diamond-cubic germanium
functional: PBEsol
empirical-model Hv: 7.183 GPa
v_L (polycrystal): 4.973 km/s
isotropic aggregate V_S: 3.000 km/s
Debye temperature from elastic wave velocities: 348.2 K
measured: Knoop hardness 7.65 GPa, longitudinal speed of sound 5400 m/s, transverse speed of sound 3.1 km/s (293 K), Debye temperature 374 K (compiled low-temperature limit)

cubic gallium(III) arsenide
functional: PBE
empirical-model Hv: 6.119 GPa
v_L (polycrystal): 4.763 km/s
isotropic aggregate V_S: 2.832 km/s
Debye temperature from elastic wave velocities: 324.7 K
measured: Knoop hardness 7.35 GPa (Knoop microindentation), longitudinal speed of sound 5150 m/s, transverse speed of sound 3.35 km/s (300 K), Debye temperature 344 K (cubic)

zinc-blende GaP (F-43m)
functional: GFN1-xTB (tight binding)
empirical-model Hv: 5.935 GPa
v_L (polycrystal): 5.714 km/s
isotropic aggregate V_S: 3.255 km/s
Debye temperature from elastic wave velocities: 381.3 K
measured: hardness 940 kgf/mm², or 9.22 GPa (zincblende), longitudinal speed of sound 6.32 km/s (298 K), transverse speed of sound 3.75 km/s, Debye temperature 456 K (zincblende)

ordered Sn0.625Si0.375 (P-43m, no. 215)
functional: PBEsol
empirical-model Hv: 4.754 GPa
v_L (polycrystal): 4.450 km/s
isotropic aggregate V_S: 2.538 km/s
Debye temperature from elastic wave velocities: 274.0 K

α-Sn (Fd-3m)
functional: GFN1-xTB (tight binding)
empirical-model Hv: 2.662 GPa
v_L (polycrystal): 3.791 km/s
isotropic aggregate V_S: 1.755 km/s
Debye temperature from elastic wave velocities: 180.9 K
measured: Debye temperature 210 K (gray, calorimetric, low-temperature limit); Sn (I41/amd): longitudinal speed of sound 3.32 km/s (293 K, isotropic solid), transverse speed of sound 1594 m/s (293 K); Sn (body-centred tetragonal, I41/amd): Knoop hardness 7 kgf/mm², or 0.069 GPa

zinc-blende GaSb (F-43m)
functional: PBEsol
empirical-model Hv: 4.606 GPa
v_L (polycrystal): 4.053 km/s
isotropic aggregate V_S: 2.340 km/s
Debye temperature from elastic wave velocities: 253.1 K
measured: Knoop hardness 448 kgf/mm² (zincblende, 300 K), longitudinal speed of sound 4.3 km/s, transverse speed of sound 2.52 km/s, Debye temperature 267 K

B3 aluminum antimonide
functional: PET-OMAD-S (machine-learned potential)
empirical-model Hv: 4.441 GPa
v_L (polycrystal): 4.525 km/s
isotropic aggregate V_S: 2.635 km/s
Debye temperature from elastic wave velocities: 282.7 K
measured: Knoop hardness 4 GPa, longitudinal speed of sound 4.91 km/s, transverse speed of sound 2.84 km/s, Debye temperature 292 K

zinc-blende AlP (F-43m)
functional: GFN1-xTB (tight binding)
empirical-model Hv: 5.719 GPa
v_L (polycrystal): 7.333 km/s
isotropic aggregate V_S: 4.114 km/s
Debye temperature from elastic wave velocities: 490.2 K
measured: Knoop hardness 500 kgf/mm² (zincblende, 300 K), Debye temperature 687 K (300 K)

3C-silicon carbide (F-43m, no. 216)
functional: PET-OMat-S (machine-learned potential)
empirical-model Hv: 28.01 GPa
v_L (polycrystal): 12.01 km/s
isotropic aggregate V_S: 7.640 km/s
Debye temperature from elastic wave velocities: 1143 K
measured: Vickers hardness 2540 kgf/mm², or 24.91 GPa (β, polycrystal, CVD, 1 kg load), longitudinal speed of sound 11.2 km/s (cubic), Debye temperature 1200 K (3C, quoted as acoustic-phonon Debye temperature, approximate); SiC (phase not stated): transverse speed of sound 7.27 km/s (approximate)

In3GaN4 (P-43m)
functional: PBE
remark: doubtful
empirical-model Hv: 8.715 GPa
v_L (polycrystal): 5.643 km/s
isotropic aggregate V_S: 2.971 km/s
Debye temperature from elastic wave velocities: 401.7 K

ordered Si0.5Sn0.5 (F-43m, no. 216)
functional: MACE-MPA-0 (machine-learned potential)
empirical-model Hv: 3.949 GPa
v_L (polycrystal): 4.840 km/s
isotropic aggregate V_S: 2.420 km/s
Debye temperature from elastic wave velocities: 268.5 K

zinc-blende indium(III) phosphide
functional: GFN1-xTB (tight binding)
empirical-model Hv: 3.939 GPa
v_L (polycrystal): 4.756 km/s
isotropic aggregate V_S: 2.397 km/s
Debye temperature from elastic wave velocities: 267.9 K
measured: microindentation hardness 540 kgf/mm², longitudinal speed of sound 5.13 km/s, transverse speed of sound 3.08 km/s, Debye temperature 424 K (sphalerite, 200 K, calorimetric, from heat capacity at the stated temperature)

Ga4P3N (P-43m)
functional: GFN1-xTB (tight binding)
empirical-model Hv: 6.096 GPa
v_L (polycrystal): 5.617 km/s
isotropic aggregate V_S: 3.183 km/s
Debye temperature from elastic wave velocities: 387.6 K

InB3P4 (P-43m, no. 215)
functional: PET-OMAD-S (machine-learned potential)
empirical-model Hv: 10.68 GPa
v_L (polycrystal): 7.553 km/s
isotropic aggregate V_S: 4.285 km/s
Debye temperature from elastic wave velocities: 580.2 K

B4PN3 (P-43m)
functional: PET-OMAD-S (machine-learned potential)
empirical-model Hv: 36.02 GPa
v_L (polycrystal): 13.47 km/s
isotropic aggregate V_S: 8.505 km/s
Debye temperature from elastic wave velocities: 1435 K

Al4PN3 (P-43m)
functional: PBE
empirical-model Hv: 12.92 GPa
v_L (polycrystal): 9.426 km/s
isotropic aggregate V_S: 5.414 km/s
Debye temperature from elastic wave velocities: 764.1 K